Calculated properties

crystal & space group & case & functional & remark & formation energy [eV/atom] & experiment \\
\hline
ZnCdO4 & P2_1/c, no. 14 & - & SCAN+rVV10 & - & -0.84 & - \\
MoGa & R-3m, no. 166 & - & r2SCAN-L & - & 0.09 & - \\
C9H3Br2NO2S & C2/c, no. 15 & - & LDA & doubtful: it includes the strain energy of another functional's geometry & -0.07 & - \\
Zr3As & I-4, no. 82 & - & PBEsol & - & -0.79 & - \\
tetragonal silver gallium sulfide & - & - & r²SCAN & - & -0.64 & formation enthalpy = -302.8 kJ/mol (298 K, EMF) \\
SrScAgTe3 & Cmcm, no. 63 & - & PBEsol & - & -1.10 & - \\
Ba6MgAg & I4/mmm & - & vdW-DF-cx & doubtful: it includes the strain energy of another functional's geometry & -0.03 & - \\
La6HfSc2 & C2/m, no. 12 & C2/m order with 67% unlike pairs & r2SCAN-L & doubtful: it includes the strain energy of another functional's geometry & 0.15 & - \\
HfTiW2C3 & Cm & - & mBEEF & - & -0.52 & - \\
In9Al3O2 & P-3m1, no. 164 & - & BEEF-vdW & doubtful: it includes the strain energy of another functional's geometry & -0.05 & - \\
Ir2NiSi2 & P3m1, no. 156 & - & PET-OMat-S (machine-learned potential) & - & -0.23 & - \\
In3GaAl2Sb6 & C222, no. 21 & - & r²SCAN & - & -0.24 & - \\
Cr2TaMoC4 & P2/m & - & MACE-MPA-0 (machine-learned potential) & - & -0.04 & - \\
SnSi2O6 & C222, no. 21 & P2 order with 67% unlike pairs & SevenNet-0 (machine-learned potential) & - & -2.31 & - \\
Pb3Ti2SnO9 & Cm, no. 8 & - & r²SCAN & - & -2.25 & - \\
Be8HfZr3 & Fmmm, no. 69 & - & HSE06 & doubtful: it includes the strain energy of another functional's geometry & -0.20 & - \\
In3Bi3Te5Se & Cm, no. 8 & - & r²SCAN & - & -0.27 & - \\
Mo3Pt2Cu3 & R32, no. 155 & - & MACE-MPA-0 (machine-learned potential) & - & 0.08 & - \\
PbGe4O9 & C2 & - & MACE-MPA-0 (machine-learned potential) & - & -1.75 & - \\
AgCdSbSe2 & P2_1/m, no. 11 & - & PBEsol & - & -0.11 & - \\
SrCu3InSe4 & Ama2, no. 40 & - & r²SCAN & - & -0.79 & - \\
HfCoGe2 & P4/nmm & - & SevenNet-0 (machine-learned potential) & - & -0.60 & - \\
CrTi5MoN7 & R3m, no. 160 & - & r²SCAN & - & -1.53 & - \\
Ni6Al5Ge & Cmmm, no. 65 & - & r2SCAN+rVV10 & - & -0.58 & - \\
VPt4S6Se4 & P3m1 & - & r2SCAN+rVV10 & - & -0.56 & - \\
Co8Sn & I4/mmm, no. 139 & spins ferromagnetic & PBEsol & - & 0.02 & - \\
SnMoSe4 & C2/m, no. 12 & - & rVV10 & - & -0.29 & - \\
Sr2SnAs2 & Immm, no. 71 & - & RPA@r2SCAN & - & -0.89 & - \\
Zn5Te2SSe2 & P1 & P1 order with 50% unlike pairs & r²SCAN & - & -0.74 & - \\
potassium hexafluoroplatinate(IV) & P-3m1, no. 164 & - & PBEsol & - & -2.16 & formation enthalpy = -2055 kJ/mol (at 298 K, by solution calorimetry) \\
Sc4PSe3 & I4/mmm, no. 139 & - & PBEsol & - & -1.70 & - \\
SrLiP & P6_3/mmc, no. 194 & - & PET-OMat-S (machine-learned potential) & - & -0.99 & - \\